Calculated properties

| Compound | Space group | System | Method | Remark | Calculated electronic band gap [eV] | lab value |
|---|---|---|---|---|---|---|
| half-Heusler BiMgLi | - | - | hybrid DFT (HSE06) | - | 0.69 | band gap 0.4 eV (antifluorite type) |
| Hf2LaTlS6 | C2/m | - | DFT (r2SCAN) | - | 2.10 | - |
| AgNaO | Cmme | - | hybrid DFT (HSE06) | - | 2.05 | - |
| Y3Ce2Sb3 | P4/mmm | - | DFT (PBE) | - | 0.00 | - |
| PON | P212121 | - | hybrid DFT (HSE06) | - | 6.09 | - |
| GaCo4Fe2As | P4/mmm | - | DFT (r2SCAN) | - | 0.00 | - |
| BiRbF6 | R-3 | - | PBE0 | - | 6.36 | - |
| VCuBr4 | P-1 | - | r2SCAN+U+rVV10 | - | 0.09 | - |
| P2Se2S | Cm | - | vdW-DF3-opt2 | - | 1.02 | - |
| AgAuC2N2 | Immm | - | DFT (r2SCAN) | - | 1.71 | - |
| PtCo2O5 | C2/c | - | DFT (r2SCAN) | - | 0.32 | - |
| In3Ag12Tm5 | R-3m | without spin polarization | DFT (PBE) | 4f levels left out | 0.00 | - |
| GaAuCs | Cmce | - | hybrid DFT (HSE06) | - | 0.00 | - |
| CrNiLa2O6 | P21/c | - | r2SCAN+U | - | 0.65 | - |
| Zn4CsAs3 | P4/mmm | - | hybrid DFT (HSE06) | - | 0.59 | - |
| Y2SrS4 | Pnma | - | r2SCANh | - | 2.82 | band gap 3.1 eV (orthorhombic) |
| FeCaO2 | I41/amd | - | hybrid DFT (HSE06) | - | 3.14 | - |
| Hf2GeO6 | C2/c | start: r²SCAN | GW (G0W0 from r2SCAN) | - | 6.75 | - |
| BiPb2KO6 | C2/m | - | hybrid DFT (HSE06) | - | 2.28 | - |
| Tl3Ge2F11 | P-1 | - | hybrid DFT (HSE06) | - | 5.81 | - |
| BiSI | C2/m | - | r2SCAN+D4 | - | 1.91 | BiSI (Pnma): band gap 1.59 eV |
| WCaO4 | Cmcm | - | DFT (r2SCAN) | - | 5.35 | - |
| LiRbSiF6 | P-31c | - | hybrid DFT (HSE06) | - | 9.33 | - |
| GaLaGe2 | P-3m1 | - | DFT (r2SCAN) | - | 0.00 | - |
| Bi2PtPdLa2 | R3m | - | hybrid DFT (HSE06) | - | 0.21 | - |
| CuFeI4 | I-4 | - | r2SCAN+rVV10 | - | 0.80 | - |
| PaRbF6 | Cmme | - | r2SCAN+rVV10 | - | 4.69 | - |
| LuLiS2 | R-3m | - | hybrid DFT (HSE06) | - | 2.92 | - |
| TaW3Si8 | P4/mmm | - | DFT (r2SCAN) | - | 0.00 | - |
| Tl2GeS3 | P-1 | - | DFT (r2SCAN) | - | 1.88 | band gap 2.3 eV |
| TlIrK2H6 | Fm-3m | - | hybrid DFT (HSE06) | - | 2.57 | - |
| NaB3C | P4/mbm | - | DFT (r2SCAN) | - | 0.27 | - |